Computed values

orthorhombic TlCu2LaBa2O7 (Pmm2, orthorhombic); PBE; E_form: -1.9 eV/atom
gallium selenide (GaSe), 2D sheet, isotropic in-plane strain of +4%; HSE06; conduction band minimum below the vacuum level: 4.1 eV
cadmium telluride (CdTe); CHGNet 0.3.0+D3(BJ) (machine-learned potential) (remark: without LO-TO splitting); highest Γ-point phonon frequency: 115 1/cm [experimental value: highest zone-centre phonon 141 cm⁻¹ (Raman scattering)]
AgCu2Al (F-43m); r2SCAN (remark: doubtful: it includes the strain energy of another functional's geometry); E_form: -0.1 eV/atom
rhombohedral AlGaO3 (R-3, rhombohedral), under uniaxial strain of +1.2% in the [0001] direction; PET-OMAD-S (machine-learned potential); strain-induced change in total energy: 1.357 meV/atom; tension-positive uniaxial stress: 3.853 GPa
CdSSe4 (Pmn21), +1.6% uniaxial strain along [100]; PBE+D3(BJ); cell volume per atom: 31 Å3/atom
Tl2CO (P3m1); WC; average DOS within approximately ±0.2 eV of the Fermi level: 0.211 states/eV per atom; mean Fermi velocity ⟨vF⟩: 4.686 10⁵ m/s
ZrTiSe2Te2 (P2/m), -0.8% biaxial strain in the (001) plane; LAK; average DOS within approximately ±0.2 eV of the Fermi level: 0.230 states/eV per atom
hexagonal Cu2La (P6/mmm, hexagonal); PBEsol; E_form: -0.2 eV/atom
monoclinic GeSi3C3Sn (Pm, monoclinic), under uniaxial strain of +1.5% in the [001] direction; r2SCAN; maximum first-shell bond length around silicon: 2.050 Å; mean transverse normal strain: -0.300 %
trigonal Co2NBr (P3m1, trigonal); LDA (remark: doubtful); net magnetization: 0.3 μB per atom
orthorhombic W2NbTaO8 (Cmm2, orthorhombic), biaxially strained by +2% in the (010) plane, cell otherwise fixed; r2SCAN (remark: doubtful: the cells may differ in a second way, such as a distortion that only some of them made, so their differences needn't come from the stated change); average DOS within approximately ±0.4 eV of the Fermi level: 0.357 states/eV per atom; strain-induced change in total energy: 33.93 meV/atom; mean biaxial stress (tension positive): 12.23 GPa
cubic Mg3Sb (Pm-3m, cubic); LDA (VWN); average DOS within approximately ±0.2 eV of the Fermi level: 0.391 states/eV per atom
tetragonal BiBa2 (I4/mmm, tetragonal); PBE; cell volume per atom: 46 Å3/atom
tetragonal AlScLa2O6 (I4/m, tetragonal), under 4 GPa pressure; r2SCAN; calculated band gap: 4.0 eV
Pb2ZnSe2Te (Immm); PBEsol; cell volume per atom: 26 Å3/atom
hexagonal strontium disilicide (SrSi2) (P6/mmm, hexagonal); r2SCAN; E_form: -0.4 eV/atom [experimental value: SrSi2 (I41/amd): formation enthalpy -120.9 kJ/mol (298 K, Knudsen effusion mass spectrometry and weight loss)]
cubic FeCo3 (Pm-3m, cubic), using the Pt3Fe cell parameters; SevenNet-l3i5 (machine-learned potential) (remark: without LO-TO splitting); highest Γ-point phonon frequency: 100 1/cm
orthorhombic calcium iridate (CaIrO3) (Cmcm, orthorhombic), +0.8% biaxial strain parallel to (001); PW91; average DOS within approximately ±0.2 eV of the Fermi level: 0.609 states/eV per atom
orthorhombic CsGe (Cmcm, orthorhombic); PBEsol (remark: doubtful); mean Fermi velocity ⟨vF⟩: 2.617 10⁵ m/s
rhombohedral Ti2Hf2N3 (R3m, rhombohedral), using the Hf2Zr2N3 cell parameters; LDA; average DOS within approximately ±0.2 eV of the Fermi level: 0.704 states/eV per atom
trigonal TiSiC2 (P3m1, trigonal), +3.6% biaxial strain parallel to (0001); PBE; cell parameter a: 3.312 Å; unit-cell edge length c: 20.94 Å; density ρ: 3.338 g cm⁻³; mean distance to the closest neighbouring atom: 1.962 Å; d_min(Si–first shell): 1.894 Å; maximum first-shell bond length around silicon: 2.005 Å
rhombohedral ZnMgO2 (R3m, rhombohedral), +1.2% biaxial strain parallel to (0001); PBEsol (remark: doubtful); directional harmonic mean hole mass ⟨1/mh*⟩⁻¹: 0.683 mₑ
rhombohedral InScN2 (R-3m, rhombohedral); PET-OMAD-S+D3(BJ) (machine-learned potential); cell volume per atom: 12 Å3/atom
AlBN2 (P3m1), -2.4% biaxial strain in the (0001) plane, other dimensions held; PBE; strain-induced change in total energy: 18.23 meV/atom; mean biaxial stress (tension positive): -15.31 GPa
orthorhombic zirconium titanate (ZrTiO4) (Pmc21, orthorhombic); PBE; calculated Eg^dir: 2.953 eV [experimental value: ZrTiO4 (alloy, Pbcn): band gap 3.65 eV (diffuse reflectance at room temperature)]
LiCdPO4 (I-4); MACE-MPA-0 (machine-learned potential); elastic stiffness coefficient c44: 28.12 GPa; Poisson's ratio (Hill): 0.324; longitudinal sound speed in the polycrystalline material: 4.796 km s⁻¹; vt (polycrystal): 2.446 km s⁻¹; Debye temperature from elastic constants: 340.0 K
hexagonal Sr2KAsI2 (P-6m2, hexagonal); PET-OMAD-S (machine-learned potential); polycrystalline shear modulus in the Voigt-Reuss-Hill approximation: 12.32 GPa; aggregate Young's modulus Y (VRH): 31.14 GPa; elastic stiffness coefficient c11: 36.82 GPa; elastic stiffness coefficient c12: 19.00 GPa; elastic stiffness coefficient c13: 10.52 GPa; elastic stiffness coefficient c33: 43.97 GPa
trigonal In8TeS3Se4 (P3m1, trigonal), under uniaxial strain of -1% in the [1-100] direction; r2SCAN+D3(BJ) (remark: doubtful: the run may have ended in a false, metastable or unconverged electronic or spin state); calculated band gap: 0.5 eV
bismuth sulfide (Bi2S3), 2D sheet, isotropic in-plane strain of +1%; LDA; electron effective mass: 0.14 mₑ
η-AuSn4 (Ccce), +1% biaxial strain in the (001) plane, other dimensions held; LDA+SOC; average DOS within approximately ±0.2 eV of the Fermi level: 0.469 states/eV per atom
Ag9InSnSb (P4mm), +2.4% uniaxial strain along [110]; LDA; calculated band gap: 0.0 eV